We ran AM05 on AuCdCsS2 [Cmme] and found that its length of lattice vector a is 6.691 Å, its b-axis length is 14.022 Å and its c-axis lattice parameter is 6.121 Å. Experiment gives it a = 6.583, b = 14.055, c = 6.037 Å (diffraction, on the paper's own axes). When cubic Laves phase Al2Ce is calculated with rev-vdW-DF2, the C33 is 158 GPa, the C44 is 40.6 GPa and the C66 is 40.6 GPa. We ran vdW-DF2 on RhPb [P6/mmm] and found that its mean atomic volume is 24.1 A^3/atom. Experimentally, RhPb (P6/mmm) has a volume of 20.61 Å³/atom (diffraction). When ThOS [P4/nmm] is calculated with vdW-DF2, the mean atomic volume is 19.2 A^3/atom. Experiment gives ThOS (P4/nmm) a volume of 17.62 Å³/atom (100 K, diffraction).